First-principles data

PBEsol predicts that tetragonal SnWO5 (tin tungsten oxide) [I4mm, No. 107] has a calculated smallest direct gap of 2.236 eV. r2SCAN predicts that rutile GeO2 (+1% biaxial strain in the (001) plane) has a calculated smallest direct gap of 2.384 eV. In the lab, unstrained GeO2 (rutile, P42/mnm) shows a band gap of 4.68 eV (10 K, optical absorption). HSE06@PBE gives trigonal AlBiO4 (aluminum bismuth oxide) [P3121, No. 152] a calculated smallest direct gap of 2.843 eV. HSE06@PBE predicts that alpha-TeO2 has a calculated smallest direct gap of 4.170 eV. Measurements on it find a smallest direct gap of 3.79 eV (alpha-TeO2 (paratellurite), powder, diffuse reflectance spectroscopy). PW91 gives orthorhombic Sn5GeSi4 [Imm2, No. 44] (-1% biaxial strain in the (001) plane) a calculated smallest direct gap of 0.624 eV. B3LYP predicts that rhombohedral Ru4GeSi3 [R3, No. 146] (remark: doubtful: the step to a band edge, which was taken from another method's bands, may not hold here) has a calculated smallest direct gap of 1.190 eV. HSE06 predicts that orthorhombic TiSiO4 [Cmmm, No. 65] has a calculated smallest direct gap of 2.661 eV. PBE predicts that rhombohedral Sc2InAl2N5 (scandium indium aluminum nitride) [R-3m, No. 166] has a calculated smallest direct gap of 2.354 eV. PBE gives tetragonal LiCuBr2 (lithium copper bromide) [P-4m2, No. 115] (-0.75% biaxial strain in the (001) plane) a calculated smallest direct gap of 1.850 eV. r2SCAN gives rhombohedral GaLaO3 [R-3c, No. 167] (+2.4% biaxial strain in the (0001) plane) a calculated smallest direct gap of 3.991 eV. In the lab, unstrained GaLaO3 (orthorhombic perovskite, Pnma) shows a band gap of 4.4 eV. vdW-DF2 gives Mg3HgSTe3 [Pmm2] (+1% uniaxial strain along [100]) a calculated smallest direct gap of 1.313 eV. PBE0@PBE gives NbNO [I41md] (at 4 GPa) a calculated smallest direct gap of 3.450 eV. When NbNO (P21/c) is measured, the optical gap is 2.1 eV (at an unstated temperature, on a film).